Calculated properties

ordered Ta0.5Nb0.5W(110) surface [Fm-3m], thickness t = 4.5 Å by HSE06 => near-Fermi-level density of states (DOS, window half-width ≈ 0.2 eV) 0.937 states/eV per atom
Ca2NbN3 [C2/c] by PBEsol => average electron effective mass 0.49 m₀
CaC4O4(110) surface [I4_1/amd], thickness t = 9.7 Å by TASK => ionization potential (IP) 7.14 eV
La2Rh3Ge [R-3m], neutral B interstitial, 24-atom supercell, elemental reference states by r2SCAN => formation energy 1.80 eV
Ca2Sc2Sb2P(100) surface [I4/mmm], thickness t = 9.7 Å by HSE06 => work function 3.02 eV
Mg2Zn3Se2Te3 [Cm], In-on-Zn substitution (site 1 of 3), 1-in-9 replacement by PBEsol (remark: doubtful: the moment doesn't fit the electron count, so bands are partly filled on this k-mesh) => computed widest band gap in the vicinity of the Fermi level 0.602 eV, computed ε(lowest unoccupied) − ε(highest occupied) 0.000 eV
Zr2TaFe, slab model of the (110) surface, approx. thickness 9 Å, Co instead of the outermost Fe by HSEsol => work function 4.09 eV
CaTiF6 [C2/m], Lu-on-Ca substitution, 1-in-4 replacement by r2SCAN => substitutional energy -0.30 eV
beta-Co(111) surface, thickness t = 6.0 Å by TM => work function 5.19 eV; vs lab value: Co (fcc, Fm-3m): work function = 5 eV
Cr2RhN [R3m], (11-20) surface, 5.4 Å film by r2SCAN (remark: doubtful) => surface energy per unit area 2.62 J m-2
V7Rh [I4/mmm], (100) surface, 10.4 Å film by rMS-RPBEl => near-Fermi-level density of states (DOS, window half-width ≈ 0.2 eV) 0.978 states/eV per atom
Al2TeSe4 [I4/m], neutral Te on the Se site, 28-atom supercell, elemental reference states by r2SCAN => formation energy 0.68 eV
Mg2AgInS4(010) surface [Cm], thickness t = 4.1 Å by r2SCAN+D4 => computed min. direct gap 2.587 eV
YScO3 [R-3] by r2SCAN+D3(BJ)-ATM => volume per atom 13.0 Å³ per atom
Co2Pt(100) surface [C2/m], thickness t = 11.6 Å by HSE06 (remark: doubtful: it includes the strain energy of another functional's geometry) => surface energy per unit area 1.56 J m-2
Sn2PtS4Se2 [Cm], sheet, 1 layer by r2SCAN-L (remark: doubtful) => ionization potential (IP) 6.10 eV
V3Mn4Si [R-3m], As-on-Si substitution, 1-in-4 replacement by r2SCAN+rVV10 (remark: doubtful: it includes the strain energy of another functional's geometry) => substitutional energy 1.08 eV
alpha-SnSe, 2D sheet, 2-layer by r2SCAN+rVV10 => ionization potential (IP) 4.64 eV; vs lab value: SnSe (orthorhombic (GeS-type, Pnma)): ionisation energy = 4.92 eV ((100) face, XPS secondary cut-off)
GaAl2B2As5(11-20) surface [R3m], thickness t = 3.8 Å by rMS-RPBEl => ionization potential (IP) 5.40 eV
Bi4Al3GaO12 [P2] by PBEsol => E_f -2.04 eV atom⁻¹
Cd3HgS3Se [R3m], Bi-on-Hg substitution, 1-in-4 replacement by r2SCAN => unit cell dimension a 4.239 angstrom, unit cell dimension c 41.83 angstrom, mean dopant–neighbour distance over the 4 closest atoms 2.754 angstrom, ΔV_atom/V_atom 2.500 %
CoPdGe2Si2(11-20) surface [R3m], thickness t = 5.9 Å by vdW-DF-cx => near-Fermi-level density of states (DOS, window half-width ≈ 0.2 eV) 0.538 states/eV per atom
SrIn2N2 [P63/mmc], neutral In vacancy, 40-atom cell by r2SCAN => total magnetic moment per cell 1 μB, max. atomic spin moment m_s 0.331 μB
B2 IrAl [Pm-3m], Mg substituting for Al, 1 in 16 by MACE-MPA-0 (machine-learned potential) => substitutional energy 0.62 eV
BaAuSn3 [I4mm], Pd-on-Au substitution, 1-in-5 replacement by HSE06 (remark: doubtful) => substitutional energy -1.05 eV
ScZr5N6 [C2/m] by PBEsol => E_f -1.98 eV atom⁻¹
La3Y2ScTe6 [C2/m], neutral Te vacancy (next to 3 La, 2 Sc and 1 Y), 36-site supercell by r2SCAN => mean outward NN displacement Δr around the defect 0.048 angstrom, maximum host-atom displacement Δr_max 0.214 angstrom
La6P5S(010) surface [C2/m], thickness t = 12.6 Å by HSE06 => work function 2.89 eV
Ag2CdSiS3Se [Cm], (010) surface, 7.8 Å film by PBEsol => surface energy per unit area 0.41 J m-2
KAsS3 [P2_1], neutral S on the As site, 30-atom supercell, elemental reference states by BLYP+D3(BJ) (remark: doubtful: it includes the strain energy of another functional's geometry) => formation energy 0.66 eV
Mg6Ag5Sn [C2/m] by r2SCAN+rVV10 => near-Fermi-level density of states (DOS, window half-width ≈ 0.4 eV) 0.267 states/eV per atom
Ca2PF [Pmmn], (010) surface, 4.2 Å film by TASK => ionization potential (IP) 1.87 eV